Calculated properties

Compound  Space group  lab value  Functional  Remark  Result
rhombohedral CdInAsTe  R3m  -  r2SCAN meta-GGA  -  shear modulus (Hill average) 20.17 GPa; Young's modulus (Hill average) 53.02 GPa; elastic constant C11 78.29 GPa; elastic constant C12 32.73 GPa; elastic constant C13 29.43 GPa; elastic constant C33 88.64 GPa
orthorhombic KCd<sub>2</sub>F<sub>5</sub>  Immm  -  PET-MAD-S 1.6 (machine-learned potential)  -  shear modulus (Hill average) 23.87 GPa; Young's modulus (Hill average) 63.83 GPa; Poisson's ratio (Hill average) 0.337; longitudinal speed of sound in a polycrystal 4.351 km/s; transverse speed of sound in a polycrystal 2.156 km/s; elastic Debye temperature 295.4 K
PdNi6Ag3Sn2  P-3m1  -  SevenNet-0 (machine-learned potential)  -  shear modulus (Hill average) 16.80 GPa; Young's modulus (Hill average) 48.41 GPa; elastic constant C11 184.1 GPa; elastic constant C12 118.2 GPa; elastic constant C13 101.1 GPa; elastic constant C33 218.1 GPa
cubic EuCoZn<sub>3</sub>  Pm-3m  -  SevenNet-l3i5 (machine-learned potential)  -  shear modulus (Hill average) 24.04 GPa; Young's modulus (Hill average) 63.47 GPa; elastic constant C11 146.4 GPa; elastic constant C12 14.88 GPa; elastic constant C44 10.33 GPa; Poisson's ratio (Hill average) 0.320
orthorhombic In<sub>3</sub>Ga<sub>2</sub>N<sub>3</sub>Sb<sub>2</sub>  Imm2  -  SevenNet-0 (machine-learned potential)  -  shear modulus (Hill average) 9.19 GPa; Young's modulus (Hill average) 25.64 GPa; Poisson's ratio (Hill average) 0.395; longitudinal speed of sound in a polycrystal 2.893 km/s; transverse speed of sound in a polycrystal 1.208 km/s; elastic Debye temperature 149.2 K
monoclinic In<sub>2</sub>Ga<sub>4</sub>Te<sub>3</sub>S<sub>3</sub>  Cm  -  MACE-MPA-0+D3(BJ) (machine-learned potential)  -  shear modulus (Hill average) 14.87 GPa; Young's modulus (Hill average) 37.70 GPa; Poisson's ratio (Hill average) 0.268
tetragonal Ti<sub>4</sub>AgAl<sub>5</sub>  P4/mmm  -  MACE-MPA-0 (machine-learned potential)  -  shear modulus (Hill average) 57.77 GPa; Young's modulus (Hill average) 149.2 GPa; elastic constant C11 220.5 GPa; elastic constant C12 46.10 GPa; elastic constant C13 92.17 GPa; elastic constant C33 170.4 GPa
tetragonal Ag<sub>3</sub>TlGa<sub>2</sub>Se<sub>6</sub>  I-4  -  PET-OMAD-S (machine-learned potential)  -  shear modulus (Hill average) 15.99 GPa; Young's modulus (Hill average) 43.63 GPa; elastic constant C11 67.88 GPa; elastic constant C12 48.27 GPa; elastic constant C13 46.86 GPa; elastic constant C33 63.60 GPa
SrSnTi2O6  R3  -  MACE-MPA-0 (machine-learned potential)  doubtful: it relaxed to a cell whose proportions differ from the given one's by over 8%  shear modulus (Hill average) 22.39 GPa; Young's modulus (Hill average) 59.37 GPa; elastic constant C11 159.5 GPa; elastic constant C12 73.72 GPa; elastic constant C13 28.13 GPa; elastic constant C33 47.68 GPa
trigonal In<sub>3</sub>Cu<sub>2</sub>Co<sub>2</sub>Sb<sub>3</sub>  P3m1  -  PET-OMat-S (machine-learned potential)  -  shear modulus (Hill average) 27.96 GPa; Young's modulus (Hill average) 74.36 GPa; elastic constant C11 109.6 GPa; elastic constant C12 62.47 GPa; elastic constant C13 56.21 GPa; elastic constant C33 90.31 GPa
tetragonal MgPtGa  I4mm  -  PET-OMat-S (machine-learned potential)  -  shear modulus (Hill average) 32.18 GPa; Young's modulus (Hill average) 87.18 GPa; elastic constant C11 122.7 GPa; elastic constant C12 112.1 GPa; elastic constant C13 73.58 GPa; elastic constant C33 138.3 GPa
tetragonal Ta<sub>3</sub>Pt<sub>2</sub>  I4/mmm  -  MACE-MPA-0 (machine-learned potential)  -  shear modulus (Hill average) 80.89 GPa; Young's modulus (Hill average) 213.5 GPa; elastic constant C11 271.5 GPa; elastic constant C12 188.2 GPa; elastic constant C13 142.5 GPa; elastic constant C33 289.6 GPa
Co2Pt2PdNi  P4mm  -  MACE-MPA-0 (machine-learned potential)  -  shear modulus (Hill average) 92.44 GPa; Young's modulus (Hill average) 241.9 GPa; elastic constant C11 364.0 GPa; elastic constant C12 105.8 GPa; elastic constant C13 173.7 GPa; elastic constant C33 261.1 GPa
fluorite zirconium oxide  -  Young's modulus 200 GPa (cubic, ceramic, 293 K), Poisson's ratio 0.31 (cubic, 298 K); ZrO2 (phase not stated): shear modulus 95 GPa (ceramic, 298 K, dense, CaO-stabilised), longitudinal speed of sound 7020 m/s, or 7.02 km/s (ceramic, sample density 5.70 g/cm3), transverse speed of sound 3660 m/s, or 3.66 km/s (ceramic, sample density 5.70 g/cm3)  MACE-MPA-0 (machine-learned potential)  -  shear modulus (Hill average) 81.94 GPa; Young's modulus (Hill average) 219.8 GPa; Poisson's ratio (Hill average) 0.342; longitudinal speed of sound in a polycrystal 7.554 km/s; transverse speed of sound in a polycrystal 3.707 km/s; elastic Debye temperature 550.0 K
Rh4Zn3As  I4/mmm  -  PET-MAD-S 1.6 (machine-learned potential)  -  shear modulus (Hill average) 78.23 GPa; Young's modulus (Hill average) 203.8 GPa; elastic constant C11 286.9 GPa; elastic constant C12 105.5 GPa; elastic constant C13 125.3 GPa; elastic constant C33 261.4 GPa
tetragonal Ni<sub>2</sub>CuSn  P4/mmm  -  PET-OMat-S (machine-learned potential)  -  shear modulus (Hill average) 56.89 GPa; Young's modulus (Hill average) 151.1 GPa; elastic constant C11 209.3 GPa; elastic constant C12 104.6 GPa; elastic constant C13 125.3 GPa; elastic constant C33 191.9 GPa
Eu  P63/mmc  Eu (Im-3m): shear modulus 7.9 GPa; Eu (bcc, Im-3m): Young's modulus 18.2 GPa  SevenNet-l3i5 (machine-learned potential)  -  shear modulus (Hill average) 6.30 GPa; Young's modulus (Hill average) 16.66 GPa; elastic constant C11 24.58 GPa; elastic constant C12 13.84 GPa; elastic constant C13 9.46 GPa; elastic constant C33 25.15 GPa
hexagonal NaScTe<sub>2</sub>  P6<sub>3</sub>/mmc  -  DFT-LDA  -  shear modulus (Hill average) 18.18 GPa; Young's modulus (Hill average) 47.29 GPa; elastic constant C11 75.32 GPa; elastic constant C12 24.60 GPa; elastic constant C13 22.63 GPa
orthorhombic ordered ZrNBr<sub>0.25</sub>Cl<sub>0.25</sub>I<sub>0.5</sub>  Ama2  -  PET-OMat-S+D3(BJ) (machine-learned potential)  -  shear modulus (Hill average) 26.86 GPa; Young's modulus (Hill average) 64.92 GPa; highest zone-centre vibration of the computed cell 751.8 cm⁻¹; energy relative to the Fmm2 order -0.337 meV/atom; Poisson's ratio (Hill average) 0.208
SnS  P21/m  SnS (Pnma): shear modulus 23.1 GPa (at room temperature, from the speeds of sound, on a sintered polycrystal), Young's modulus 39.6 GPa (ultrasonic pulse echo), Poisson's ratio 0.251 (polycrystal, 97% dense, ultrasonic longitudinal and transverse speeds)  r²SCAN+rVV10  -  shear modulus (Hill average) 20.58 GPa; Young's modulus (Hill average) 51.14 GPa; Poisson's ratio (Hill average) 0.242
tetragonal SrMg<sub>6</sub>Al<sub>2</sub>  P4/mmm  -  DFT (PBEsol)  -  shear modulus (Hill average) 21.43 GPa; Young's modulus (Hill average) 54.49 GPa; elastic constant C11 65.41 GPa; elastic constant C12 19.73 GPa; elastic constant C13 34.40 GPa; elastic constant C33 49.69 GPa
kesterite Ag<sub>2</sub>ZnSiS<sub>4</sub>  -  -  PET-MAD-S 1.6 (machine-learned potential)  -  shear modulus (Hill average) 14.90 GPa; Young's modulus (Hill average) 41.43 GPa; elastic constant C11 81.86 GPa; elastic constant C12 58.67 GPa; elastic constant C13 54.41 GPa; elastic constant C33 69.61 GPa
orthorhombic Mg<sub>2</sub>Co<sub>5</sub>O<sub>7</sub>  Imm2  -  PET-OMat-S (machine-learned potential)  -  shear modulus (Hill average) 37.68 GPa; Young's modulus (Hill average) 102.4 GPa; Poisson's ratio (Hill average) 0.358; longitudinal speed of sound in a polycrystal 6.235 km/s; transverse speed of sound in a polycrystal 2.929 km/s; elastic Debye temperature 425.3 K
monoclinic TiWAl<sub>6</sub>  C2/m  -  MACE-MPA-0 (machine-learned potential)  -  shear modulus (Hill average) 95.07 GPa; Young's modulus (Hill average) 234.8 GPa; Poisson's ratio (Hill average) 0.235; longitudinal speed of sound in a polycrystal 7.074 km/s; transverse speed of sound in a polycrystal 4.163 km/s; elastic Debye temperature 558.3 K
tetragonal ordered HgSn<sub>0.5</sub>Ge<sub>0.5</sub>P<sub>2</sub>  I-4  -  MACE-MPA-0 (machine-learned potential)  -  shear modulus (Hill average) 22.30 GPa; Young's modulus (Hill average) 60.13 GPa; elastic constant C11 87.86 GPa; elastic constant C12 57.09 GPa; elastic constant C13 54.64 GPa; elastic constant C33 86.10 GPa
orthorhombic K<sub>2</sub>AgCl  Cmcm  -  r2SCAN meta-GGA  -  shear modulus (Hill average) 7.75 GPa; Young's modulus (Hill average) 19.77 GPa; Poisson's ratio (Hill average) 0.276; longitudinal speed of sound in a polycrystal 3.035 km/s; transverse speed of sound in a polycrystal 1.689 km/s; elastic Debye temperature 173.1 K
orthorhombic LaAgO<sub>3</sub>  Ama2  -  SevenNet-l3i5 (machine-learned potential)  -  shear modulus (Hill average) 35.14 GPa; Young's modulus (Hill average) 93.06 GPa; Poisson's ratio (Hill average) 0.324; longitudinal speed of sound in a polycrystal 4.621 km/s; transverse speed of sound in a polycrystal 2.357 km/s; elastic Debye temperature 315.5 K
tetragonal Ta<sub>5</sub>MoCo<sub>4</sub>  P4/mmm  -  MACE-MPA-0 (machine-learned potential)  -  shear modulus (Hill average) 50.40 GPa; Young's modulus (Hill average) 139.8 GPa; elastic constant C11 303.9 GPa; elastic constant C12 224.6 GPa; elastic constant C13 158.8 GPa; elastic constant C33 226.7 GPa
Cs3ReO4  I-42m  -  MACE-MPA-0+D3(BJ) (machine-learned potential)  doubtful: it relaxed to a cell whose proportions differ from the given one's by over 8%  shear modulus (Hill average) 8.33 GPa; Young's modulus (Hill average) 22.86 GPa; elastic constant C11 61.54 GPa; elastic constant C12 25.34 GPa; elastic constant C13 23.43 GPa; elastic constant C33 27.57 GPa
orthorhombic Ba<sub>4</sub>BiI<sub>5</sub>  Immm  -  PET-OMat-S+D3(BJ) (machine-learned potential)  -  shear modulus (Hill average) 9.31 GPa; Young's modulus (Hill average) 23.80 GPa; Poisson's ratio (Hill average) 0.278; longitudinal speed of sound in a polycrystal 2.514 km/s; transverse speed of sound in a polycrystal 1.395 km/s; elastic Debye temperature 127.0 K
rhombohedral Pb<sub>2</sub>MgSnS<sub>4</sub>  R-3m  -  DFT (PBEsol)  -  shear modulus (Hill average) 32.13 GPa; Young's modulus (Hill average) 82.50 GPa; elastic constant C11 98.31 GPa; elastic constant C12 39.57 GPa; elastic constant C13 49.57 GPa; elastic constant C33 99.63 GPa
perovskite MgGeO3  Pnma  MgGeO3 (ilmenite structure, R-3): longitudinal speed of sound 7.97 km/s (polycrystal), transverse speed of sound 4.21 km/s (polycrystal)  rigid-ion Morse (force field)  -  shear modulus (Hill average) 125.9 GPa; Young's modulus (Hill average) 317.1 GPa; Poisson's ratio (Hill average) 0.259; longitudinal speed of sound in a polycrystal 8.693 km/s; transverse speed of sound in a polycrystal 4.957 km/s; elastic Debye temperature 777.4 K